DFT results

Within PBEsol+DMFT, Fe3Al (space group No. 225) ((001) biaxial strain, ε = +2%) is found to have a largest persistent d-electron local moment in the paramagnet of 2.246 μB and a maximum short-time (τ = 0) d-shell moment of 2.561 μB.
Within r2SCAN meta-GGA, Cr2Fe (space group Cmcm) (remark: doubtful) is found to have a density of states N(E) averaged over approximately E_F ± 0.2 eV of 0.716 states/eV per atom, a spin polarisation in the vicinity of the Fermi level of 26.68 % and a maximum local spin moment of 2.727 μB.
MgLaPdSi2 (space group No. 119) was studied in MACE-MPA-0 (machine-learned potential), where its formation enthalpy equals -0.77 eV per atom.
Within AM05, SrCa2O3 (space group No. 164) (under 3 GPa) is found to have a calculated energy gap of 3.37 eV.
cubic MnZrF6 (space group No. 225) ((001) biaxial strain, ε = +0.5%) was studied in HSE06 hybrid DFT, where its maximum local spin moment equals 4.485 μB, its E_strain equals 0.491 meV atom⁻¹ and its avg. in-plane stress (+ = tension) equals 0.880 GPa.
Y2ScRh3Ni3In3 (space group No. 44) ((010) biaxial strain, ε = +1%) was studied in rev-vdW-DF2, where its calculated energy gap equals 0.00 eV.
LiCdSb (space group No. 186) was studied in WC, where its average volume per atom equals 23.5 Å^3/atom.
In experiments on WSSe (R3m), the optical gap is 1.84 eV (film, 1 layer, photoluminescence band centre). WSSe (space group No. 160) (+1.5% equibiaxial strain in (0001), other strain components zero) was studied in B3LYP, where its calculated energy gap equals 1.73 eV.
Within r2SCAN-L, NaPSe2 (space group No. 160) is found to have an electron effective mass of 0.17 m₀.
Within HSE06 hybrid DFT, MgLa2SiO6 (space group No. 148) (using the MgY2SiO6 cell parameters) is found to have a calculated direct band gap of 5.378 eV.
Within GW (G0W0@HSE06), Sc2S2Te (space group No. 71) (+4.5% equibiaxial strain in (100), other strain components zero) is found to have a calculated direct band gap of 2.823 eV.
Within vdW-DF-cx, zhangpeishanite (BaFCl) (+3.6% [001]/[110] shear strain) (remark: doubtful: differences from other cells or methods may come from unequal k-meshes, smearings or other settings; without LO-TO splitting) is found to have a highest Γ-point phonon frequency of 298 1/cm.